Computed values

| Compound | Space group | System | Method | Remark | Result | lab value |
|---|---|---|---|---|---|---|
| Ag5Al2 | R-3m | (10-11) surface, 10.0 Å film | GGA-PBEsol | doubtful: the cells may differ in a second way, such as a distortion that only some of them made, so their differences needn't come from the stated change | surface energy per unit area 1.1 J/m² | - |
| orthorhombic B5P2AsSb2 | #44 | - | HSE | - | CBM effective mass 0.36 mₑ | - |
| Pd2NiAu | R-3m | (11-20) surface, 4.1 Å film | r2SCAN+rVV10 | - | magnetic moment 0.4 μB/atom | - |
| orthorhombic Ga2PtLa | #63 | - | r²SCAN | - | calculated E_g 0.0 eV | - |
| cubic MnTiF6 (manganese hexafluorotitanate) | #225 | neutral He interstitial defect (He_i), 32-atom host supercell | GGA-PBEsol | - | cell spin magnetic moment 20 Bohr magnetons; highest spin magnetic moment among all atomic sites 4.303 Bohr magnetons | - |
| Y4CuZn2Ga | R-3m | (11-20) surface, 9.9 Å film | r²SCAN | - | mean nearest-neighbour distance 2.963 Å; slab thickness between the outermost nuclei 7.587 Å; shortest nearest-neighbor distance 2.806 Å | - |
| SrMgH4 | Cmc21 | (010) surface, 6.6 Å film | r2SCAN+rVV10 | - | ionization potential (IP) 5.6 eV | - |
| Sr2V2O7 | C2/m | (110) surface, 11.8 Å film | GGA-PBEsol | - | ionization potential (IP) 6.2 eV | - |
| triclinic Ga2AsSb | #1 | Te replacing As (Te_As) (site 2 of 2), substituted fraction x = 1/8 | HSE | - | calculated maximum gap around the Fermi energy 0.544 eV; calculated occupied-unoccupied gap 0.000 eV | undoped GaAs0.5Sb0.5 (alloy, F-43m): band gap 0.81 eV |
| W3Mo2Ni | Amm2 | (010) surface, 9.7 Å film | GGA-PBEsol | - | D(E) averaged from about 0.2 eV below to about 0.2 eV above E_F 0.924 states/eV per atom | - |
| Pd2AuSn | P4/mmm | neutral Au-on-Pd antisite, 32-atom cell, from the pure elements | HSE | doubtful: it includes the strain energy of another functional's geometry | defect formation enthalpy ΔH_f 1.0 eV | - |
| trigonal Bi2Hg | #164 | - | HSE | - | calculated E_g 0.0 eV | - |
| Nb13Au3 | Pmmm | neutral Nb vacancy (site 4 of 6), 32-atom cell | GGA-PBEsol | - | D(E) averaged from about 0.4 eV below to about 0.4 eV above E_F 1.051 states/eV per atom | - |
| Na2BaMgP2O8 | P-3 | - | r²SCAN | - | a-axis lattice constant 5.300 Å; length of lattice vector c 6.966 Å | a = 5.304, c = 6.992 Å (diffraction) |
| trigonal GeBi4Te7 | #164 | Mg replacing Bi (Mg_Bi) (site 1 of 2), substituted fraction x = 1/12 | r2SCAN+rVV10 | - | substitution energy E_sub -0.7 eV | - |
| D022 Ni3W(100) | - | 3.5 Å thick | mBEEF | - | calculated E_g 0.0 eV | - |